## La2YBiO4Te2 (Amm2), -3% uniaxial strain along [010]
DFT (PBEsol) results
theoretical minimum direct band gap: 1.250 eV

## BaZnSi (P63/mmc)
r2SCAN meta-GGA results
formation energy from the elements: -0.46 eV atom⁻¹

## ScNbO4 (Cmmm), -1.6% uniaxial strain along [100]
DSH results
theoretical minimum direct band gap: 4.504 eV
measured: unstrained ScNbO4 (monoclinic wolframite-type, P2/c): band gap 4.8 eV (powder, UV-vis diffuse reflectance)

## In2Al3N5 (C2/m)
HSE06 hybrid DFT results
theoretical minimum direct band gap: 3.528 eV